lithium zinc nitride (R3m, #160) / DFT (PBEsol) / electronic density of states near the Fermi level (within about 0.2 eV): 0.163 states/eV per atom
LaSc2LuO6 (P3m1) / DFT (r2SCAN) / density: 6.465 g/cm3 / mean nearest-neighbour (NN) spacing: 2.175 Å / a-axis lattice constant: 3.585 Å / length of lattice vector c: 11.53 Å / average distance from the Sc site to its first coordination shell: 2.217 Å
BaHOBr (P6$_3$mc, #186) / SG4 / average volume per atom: 23.0 Å^3/atom
Li$_2$SiSe$_3$ (Imm2, #44) / r²SCAN-L / harmonic mean of the directional hole effective masses: 0.938 mₑ
TiMoSi$_2$ (Immm, #71) / OFR2 / electronic density of states near the Fermi level (within about 0.2 eV): 0.576 states/eV per atom / Fermi-surface average of v$_F$: 5.069 10⁵ m/s
Ta$_4$V$_4$AlSn$_3$ (P2/m, #10) / DFT (PBEsol) / electronic density of states near the Fermi level (within about 0.4 eV): 0.848 states/eV per atom / VRH shear modulus G: 79.24 GPa / E$_{Hill}$: 206.9 GPa / highest phonon frequency at q = 0 for the cell used in the calculation: 457.5 cm^-1 / E$_{mix}$ (ref. TaVSn and TaVAl, both Imma): -6.278 meV atom⁻¹ / Hill-averaged Poisson ratio: 0.306
Fr$_4$CuBr$_3$ (Cmmm, #65) / DFT (PBEsol) / average volume per atom: 48.9 Å^3/atom
CdBiO$_2$Cl (P2$_1$/m, #11) / DFT (r2SCAN) / density: 6.791 g/cm3 / mean nearest-neighbour (NN) spacing: 2.247 Å / a-axis lattice constant: 6.123 Å / cell length b: 4.153 Å / length of lattice vector c: 7.612 Å / cell angle beta (conventional cell): 100.8 ° [experimental value: a = 7.588, b = 4.14, c = 6.059 Å (293 K, powder X-ray diffraction, on the paper's own axes)]